[PBEsol] beta-manganese monoboride: volume per atom = 8.1 Å^3/atom [measured: volume = 8.58 Å³/atom (diffraction)]
[PET-OMat-S (machine-learned potential)] vacancy-ordered double perovskite Rb2TeCl6 (Fm-3m) (remark: without LO-TO splitting): highest Γ-point phonon frequency = 279 1/cm [measured: highest zone-centre phonon = 300 cm⁻¹ (powder, Raman)]
[PBEsol] SnInCu (Cm): volume per atom = 20.7 Å^3/atom
[PBE] BiGaCr₆ (P-6m2): net magnetization = 0.10 μB/atom